DFT results

Within PBEsol, MgCrFe₂B₄ (space group Pmmm) is found to have a density of states within about 0.2 eV of the Fermi level of 0.404 states/eV per atom, a spin polarisation near the Fermi level of 6.70 %, a largest spin moment on one atom of 1.076 μB, a shear modulus (Hill average) of 133.7 GPa, a Young's modulus (Hill average) of 325.9 GPa and a Poisson's ratio (Hill average) of 0.219.
NbSn₄S₈Se₂ (space group P3m1) was studied in OFR2, where its density of states within about 0.4 eV of the Fermi level equals 0.164 states/eV per atom.
Ag3CuY4Te8 (space group P-4) (on the lattice of Ag3CuIn4Te8) was studied in B1WC, where its computed band gap equals 2.2 eV.
Mg₂Ga₂Sn₃ (space group P-1) was studied in PBEsol (remark: without LO-TO splitting), where its top optical phonon equals 203 cm⁻¹.
Cr₄Mg (space group I4/m) was studied in LDA (remark: doubtful: it includes the strain energy of another functional's geometry), where its energy of formation equals 0.3 eV per atom.
VSiC₂ (space group P3m1) (+1% uniaxial strain parallel to [11-20]) was studied in HSE12s, where its density of states within about 0.4 eV of the Fermi level equals 0.219 states/eV per atom.
Zr₄TaC₅ (space group I4/m) was studied in revTPSS (remark: doubtful: it includes the strain energy of another functional's geometry), where its energy of formation equals -1.0 eV per atom.
Ta5Cr2 (space group R-3m) (-1.5% biaxial strain in the (0001) plane) was studied in optPBE-vdW, where its density of states within about 0.2 eV of the Fermi level equals 1.184 states/eV per atom, its energy relative to the unstrained cell equals 6.909 meV/atom and its mean in-plane stress, positive in tension equals -4.007 GPa.
Within PBEsol, Rb₂KAu₃Bi₂ (space group R-3m) is found to have an energy of formation of -0.3 eV per atom.
MnMo3Ga4 (space group P4/mmm) was studied in PBEsol (remark: not the ground state; doubtful), where its density equals 8.917 g/cm³.
Within PBEsol, NaCl-type indium arsenide (P = 4 GPa) is found to have a volume of 21 Å³ per atom. In experiments on InAs (F-43m) at ambient pressure, the volume is 27.79 Å³/atom (diffraction).
Within r2SCAN, scheelite gadolinium arsenate (keeping the GdTaO₄ lattice) is found to have a computed band gap of 4.2 eV.
Within vdW-DF-cx, AgSnTlS₃ (space group Cmcm) ((001) biaxial strain, ε = -1.6%) is found to have a computed smallest direct gap of 0.469 eV.
C14H4I6N4 (space group P-1) was studied in r2SCAN+D3(BJ)-ATM+SOC (remark: doubtful), where its hole mass (harmonic mean over directions) equals 2.739 m_e.
Within PBEsol, thortveitite-type indium disilicate (+0.8% uniaxial strain parallel to [001]) (remark: doubtful) is found to have a hole mass (harmonic mean over directions) of 2.002 m_e.
Within r2SCAN, Sc4Ni6SiGe (space group P-3m1) (+0.8% uniaxial strain along [11-20]) is found to have a mean transverse strain of -0.177 %.
FeWS2Se2 (space group C2/m) was studied in LDA, where its density of states within about 0.2 eV of the Fermi level equals 0.724 states/eV per atom, its spin polarisation near the Fermi level equals -19.18 % and its largest spin moment on one atom equals 1.993 μB.
Within r2SCAN, PbSn₂S₃ (space group P-3m1) is found to have a volume of 25 Å³ per atom.
RbCuMnTe₂ (space group I-4m2) was studied in TPSS, where its computed band gap equals 0.3 eV.
Within r2SCAN, Fe₂PtPdNi₂ (space group P4/mmm) is found to have a lattice constant a of 2.663 Å, a lattice constant c of 10.78 Å, a density of 11.53 g/cm³ and a mean distance to the nearest neighbour of 2.547 Å.
SnCd₃SSe₃ (space group I4mm) was studied in SCAN (remark: doubtful: it includes the strain energy of another functional's geometry), where its energy of formation equals -0.5 eV per atom.
beta-CuCNS (space group R3m) (+1.6% uniaxial strain along [11-20], other dimensions held) was studied in HSE06, where its computed band gap equals 3.5 eV. Experimentally, CuCNS (β, R3m) has an optical gap of 3.6 eV (p-type, absorption edge at 345 nm, diffuse reflectance).
Within vdW-DF-C09, SiH₈ (space group I-4m2) (P = 2 GPa) is found to have a hole mass (harmonic mean over directions) of 1.518 m_e.
SrCdGeSe₄ (space group Ama2) was studied in DD-RSH-CAM, where its computed band gap equals 2.8 eV. Experiment gives it a band gap of 1.9 eV (orthorhombic).
Within r2SCAN-L, Ca₃LaS₄ (space group Cmmm) is found to have a density of states within about 0.2 eV of the Fermi level of 0.273 states/eV per atom.
yttrium pyrosilicate (Y₂Si₂O₇) (space group Fd-3m) (-0.5% uniaxial strain parallel to [110]) was studied in r2SCAN, where its density equals 5.179 g/cm³, its mean distance to the nearest neighbour equals 1.893 Å, its shortest distance from Y to its first shell of neighbours equals 2.080 Å, its longest distance from Y to its first shell of neighbours equals 2.081 Å and its mean transverse strain equals 0.130 %. Experiment gives unstrained Y2Si2O7 (β, C2/m) a density of 4.02 g/cm³ (theoretical (X-ray) density).
Within r2SCAN, TaCoSi (space group Cmcm) is found to have a transverse speed of sound in a polycrystal of 3.660 km/s and an elastic Debye temperature of 513.1 K.
Within PBEsol, NiLi8 (space group I4/mmm) is found to have a density of states within about 0.2 eV of the Fermi level of 0.446 states/eV per atom.
Within HSE06, MnPt₄Cd₃ (space group Pmmm) (keeping the MnPt₄Zn₃ lattice) is found to have a net moment of 0.6 μB per atom.
Within PET-OMat-S (machine-learned potential), LiSmSe₂ (space group R-3m) (remark: without LO-TO splitting) is found to have a top optical phonon of 233 cm⁻¹.
Within r2SCAN+SOC, Y₅O₇ (space group C2/m) (+3% uniaxial strain parallel to [010]) is found to have a density of states within about 0.4 eV of the Fermi level of 0.154 states/eV per atom.
TiRhPtCu (space group Pmmm) was studied in PET-OMat-S (machine-learned potential), where its shear modulus (Hill average) equals 93.64 GPa, its Young's modulus (Hill average) equals 243.3 GPa, its Poisson's ratio (Hill average) equals 0.299, its longitudinal speed of sound in a polycrystal equals 5.210 km/s, its transverse speed of sound in a polycrystal equals 2.789 km/s and its elastic Debye temperature equals 383.7 K.